First-principles data

HSE06 predicts that AsGa2InN2 (Cm) has a density of states within about 0.4 eV of the Fermi energy of 0.031 states/eV per atom and a mixing energy relative to In3N2As and Ga3N2As in the Imm2 structure of -0.395 meV per atom. PBEsol predicts that CdSiP2 (I-42d) has a volume per atom of 21 Å^3/atom. DD-r2SCANH predicts that AsBr4Fr2I (I4mm) (on the lattice of Fr2PIBr4) has a computed band gap of 4.3 eV. r2SCAN gives Sr2SnS4 (P21/m) a computed band gap of 2.6 eV. PBEsol predicts that LaNbO8Zr2 (I-4) has an electron effective mass m* of 2.42 m₀. r2SCAN+D3(BJ)-ATM predicts that P2S6Ti (R3) has a hole eff. mass (directional harmonic avg.) of 1.236 m₀. PBEsol predicts that LaPSeSr (R3m) (+1.6% biaxial strain in the (0001) plane) (remark: doubtful) has an ε_∞ (isotropic average) of 8.859 and a n_avg (long-wavelength limit, mean over directions) of 2.976. As measured, unstrained NbS2 (phase not stated) has a band gap of 0 eV (a metal, no gap). HSEsol gives 3R-NbS2 (+1% biaxial strain in the (0001) plane, other dimensions held) a computed band gap of 0.0 eV. PBEsol gives MnAgF6 (R-3) a net spin moment of 0.2 μ_B/atom. r2SCAN gives Fe4HfSi3 (P4/mmm) (-2% biaxial strain in the (001) plane) a computed band gap of 0.0 eV. HSEsol gives ReTiB2 (Amm2) a volume per atom of 10 Å^3/atom. PBEsol gives CoMn4PdTa6 (I4/mmm) a density of states within about 0.4 eV of the Fermi energy of 0.738 states/eV per atom, a spin polarization ratio near the Fermi energy of 1.46 %, a VRH shear modulus G of 68.50 GPa, a Young's modulus (Voigt–Reuss–Hill average) of 187.9 GPa, an elastic modulus C11 of 315.4 GPa and an elastic modulus C12 of 190.9 GPa. r2SCAN+SOC gives inverse perovskite InLa3O a volume per atom of 26 Å^3/atom. r2SCAN+SOC gives BiClI5In2K (P1) a computed band gap of 1.5 eV. As measured, AlN (F-43m) has a smallest direct gap of 5.93 eV (film, spectroscopic ellipsometry). HSE06 gives AlN (P63/mmc) a computed smallest direct gap of 6.769 eV. r2SCAN gives BaCaSbH (P-6m2) a highest Γ-point phonon frequency of the simulation cell of 789.5 cm^-1. HSE06 gives K2CdSnS4 (C2) a lowest zone-centre optic mode frequency (negative when imaginary) of 61.16 cm^-1. SevenNet-l3i5 (machine-learned potential) predicts that AgBaSbSe3 (P21/m) has a VRH shear modulus G of 12.79 GPa, a Young's modulus (Voigt–Reuss–Hill average) of 33.92 GPa, a Poisson's ratio (Voigt–Reuss–Hill average) of 0.326, a longitudinal sound velocity v_l (polycrystalline) of 2.922 km/s, an isotropic aggregate V_S of 1.484 km/s and a Debye characteristic temperature from elastic data of 161.6 K. HSE06 predicts that ordered Cd0.5Hg0.25Zn0.25Se0.75S0.25 (Pmm2) has a computed band gap of 1.1 eV. PET-OMat-S (machine-learned potential) gives SnTi2 (P63/mmc) (-1.5% biaxial strain in the (0001) plane) a strain energy per atom of 8.031 meV per atom and an average in-plane stress (tensile positive) of -4.799 GPa. PBEsol predicts that Ag4Sn (C2/m) has a density of states within about 0.2 eV of the Fermi energy of 0.262 states/eV per atom, a VRH shear modulus G of 25.68 GPa, a Young's modulus (Voigt–Reuss–Hill average) of 71.23 GPa, a direction-averaged Drude plasma frequency of 6.717 eV, a direction-averaged resistivity scaling figure of merit (ρ_0λ) of 12.33 10⁻¹⁶ Ω m² and a Poisson's ratio (Voigt–Reuss–Hill average) of 0.387. MACE-MPA-0 (machine-learned potential) gives CdYZn4 (P6/mmm) a VRH shear modulus G of 29.28 GPa, a Young's modulus (Voigt–Reuss–Hill average) of 76.40 GPa, an elastic modulus C11 of 129.7 GPa, an elastic modulus C12 of 41.69 GPa, an elastic modulus C13 of 38.79 GPa and an elastic modulus C33 of 95.15 GPa. PBEsol gives In2BP3 (I-4m2) (-1.5% biaxial strain in the (001) plane) a strain energy per atom of 3.859 meV per atom and an average in-plane stress (tensile positive) of -2.013 GPa. When unstrained Bi2GeO5 (Cmc21) is measured, the volume is 14.46 Å³/atom (diffraction). r2SCAN+rVV10 gives Bi2GeO5 (Cmc21) (+3% biaxial strain in the (001) plane) a volume per atom of 15 Å^3/atom. r2SCAN gives F6NiZr (Fm-3m) (-0.75% biaxial strain in the (001) plane) a net spin moment of 0.2 μ_B/atom. PBEsol gives ordered Mg0.2Zn0.8O (I4/m) a VRH shear modulus G of 77.58 GPa, a Young's modulus (Voigt–Reuss–Hill average) of 203.6 GPa, an elastic modulus C11 of 270.0 GPa, an elastic modulus C12 of 130.7 GPa and an elastic modulus C13 of 141.1 GPa. HSE06 gives Ba2O4Sc (I4/mmm) a density of states within about 0.2 eV of the Fermi energy of 0.697 states/eV per atom. r2SCAN predicts that SrYPtGa (Amm2) has an EPC constant λ of 0.518 and an electron mean free path (EMFP) at 300 K of 3.464 nm. SevenNet-0 (machine-learned potential) predicts that AgAl2ClO3 (Cm) has a lowest zone-centre optic mode frequency (negative when imaginary) of -33.14 cm^-1. WC predicts that InP (P-6m2) (remark: doubtful: it includes the strain energy of another functional's geometry) has an energy relative to zinc blende of 344.4 meV per atom. PET-MAD-S 1.6 (machine-learned potential) gives ordered Cs0.5K0.5Br (R-3m) (at 3 GPa) a lowest zone-centre optic mode frequency (negative when imaginary) of 78.95 cm^-1. r2SCAN predicts that ordered ZrS0.5Se0.5Te (Imm2) (remark: without LO-TO splitting) has a highest phonon wavenumber at q = 0 (without LO–TO splitting) of 272 cm^-1.